Simulation summary

Calculations on Rb2TiSi3O9 (10-10) (P6_3/m) with DFT-r2SCAN yield a ΔE_ads(H2O) with the XC functional of this run of -0.73 eV.
Calculations on HgGa2S2 (R-3m) with rev-vdW-DF2 yield a heat of formation of -0.5 eV/atom.
Calculations on La2Rh3Si5 (Ibam) with r2SCAN, harmonic yield a lowest Γ-point optical phonon frequency (r2SCAN, negative if imaginary) of 78 cm^-1, a highest Γ-point phonon frequency without LO-TO splitting (r2SCAN) of 369 cm^-1, a lowest phonon frequency at cell-doubling wave vectors from r2SCAN (negative values denote imaginary modes) of 57 cm^-1, a most negative vibrational frequency with the r2SCAN meta-GGA (0 if all frequencies are real) of 0 cm^-1, a highest phonon frequency calculated with r2SCAN of 369 cm^-1 and a r2SCAN phonon frequency averaged over all modes of 206 cm^-1.
With r2SCAN+rVV10, we obtain for NaScSe2 (R-3m) a calculated density of 4.16 g/cc, a formation energy with respect to competing phases of -144 meV per atom and a cohesive energy per atom of 4.53 eV/atom.
Calculations on Ca7BeZr12O32 (Cm) with DFT-r2SCAN yield a calculated density of 4.24 g/cc, a formation energy with respect to competing phases of 107 meV per atom and a cohesive energy per atom of 6.92 eV/atom.
With DFT-r2SCAN, we obtain for Ca2Pd3Ge (01-12) (R-3m) a surface energy per unit area of 1.0 J/m².
Calculations on Mn3TeO6 (R-3) with r2SCAN+U yield a shear modulus of 51 GPa and a tensile modulus of 136 GPa.
With DFT-r2SCAN, we obtain for Nb3GaC2 (P6_3/mmc) an elongation of the Wulff shape of 1.25, a flatness of the crystal's equilibrium form of 1, an area fraction of the dominant facet family in the Wulff shape of 44 %, an area-averaged γ of the equilibrium crystal shape (ECS) of 2.22 J/m², a formation energy of a 5 nm nanoparticle of -0.401 eV/atom and a particle sphericity from the Wulff construction of 0.92.
With r2SCAN+rVV10, we obtain for Sr2Al2O5 (Ima2) an average volume per atom of 12 A^3/atom.
Calculations on the (001) surface of V5Mn6Ga (Immm) with DFT-r2SCAN yield a surface energy per unit area of 1.9 J/m².
Calculations on Mn2Pd5In (P4/mmm) with DFT-r2SCAN yield a largest site-resolved magnetic moment of 4.13 μ_B, a μ_0M_s of 0.02 T, a spin polarization ratio at the Fermi energy (absolute value) of 30 % and a magnetic energy difference ΔE = E_other − EFM (lowest-energy other order) of -164 meV per magnetic atom.
With DFT-r2SCAN, we obtain for Co2Si (Amm2) a net magnetization of 0.7 Bohr magnetons per atom.
Calculations on Hf4C3Sb (P6_3/mmc) with r2SCAN+rVV10 yield a shear modulus of 117 GPa and a tensile modulus of 293 GPa.
Calculations on La2PtO4 (Cmce) with DFT-HSE06 yield a calculated band-gap energy of 1.9 eV.
Calculations on LaCrO3 (R-3c) with DFT-r2SCAN yield a bulk modulus B0 of 193 GPa. In experiments on LaCrO3 (Pnma), the bulk modulus is 188 GPa (high-pressure neutron powder diffraction at room temperature).
Calculations on the neutral O vacancy in BiAsO4 (P2_1/c) with DFT-r2SCAN yield a change in net spin moment caused by a single vacancy of 0.00 μ_B.
With DFT-r2SCAN, we obtain for Al31RuO48 (R3) a calculated density of 4.13 g/cc, a formation energy with respect to competing phases of 19 meV per atom and a cohesive energy per atom of 6.39 eV/atom.
With DFT-r2SCAN, we obtain for Rb2CuTaS4 (Fddd) a heat of formation of -1.3 eV/atom.
Calculations on Ta6Mo5Ni (Immm) with DFT-r2SCAN yield an average volume per atom of 16 A^3/atom.
With DFT-r2SCAN, we obtain for K4Nb2O7 (C2/m) an average volume per atom of 19 A^3/atom.
Calculations on Pt9Ag17Ge (R3m) with DFT-r2SCAN yield a net magnetization of 0.0 Bohr magnetons per atom.
Calculations on LiCu3Si (Cmcm) with DFT-r2SCAN yield an average volume per atom of 12 A^3/atom.
Calculations on Mg3SeS2 (Cc) with DFT-r2SCAN yield a heat of formation of -1.6 eV/atom.
With DFT-r2SCAN, we obtain for PrCo2Ge2 (I4/mmm) (no spin) an average volume per atom of 17 A^3/atom.
Calculations on AlVO4 (P-1) with DFT-HSE06 yield a calculated Eg^dir of 4.88 eV, a calculated density of 3.34 g/cc and a formation energy with respect to competing phases of -35 meV per atom.
With r2SCAN+U, we obtain for Na2CoGaO4 (R-3m) a ΔG_OH* of 1.15 eV, an overpotential for the oxygen evolution reaction (OER) of 0.72 V, a free energy change from *OH to *O of 1.95 eV and an absolute deviation of ΔG_O − ΔG_OH from 1.6 eV of 0.35 eV.
Calculations on CaGe4O9 (P321) with DFT-HSE06 yield a calculated Eg^dir of 5.19 eV.
With DFT-r2SCAN, we obtain for the (10-12) surface of hcp Tm (P63/mmc) an electron work function of 2.9 eV. In the lab, Tm (hcp, P63/mmc) shows a work function of 3.12 eV (thermionic).
With DFT-r2SCAN, we obtain for the neutral Cu vacancy in Cu2Au5In (I4/mmm) a change in net spin moment caused by a single vacancy of 0.00 μ_B.
Calculations on a F interstitial defect in Sc3GaN (Pm-3m) with DFT-r2SCAN yield a F binding energy (one added atom) of 3.49 eV, a change in cell volume induced by one extra fluorine atom of 7.0 Å3 and a change in the cell's net magnetic moment due to a single fluorine interstitial of 0.00 μ_B.
Calculations on Ta2MoTc (Fm-3m) with DFT-r2SCAN yield a shear modulus of 114 GPa and a tensile modulus of 299 GPa.
With DFT-r2SCAN, we obtain for Zr3GaC (010) (Cmcm) a surface energy per unit area of 1.9 J/m².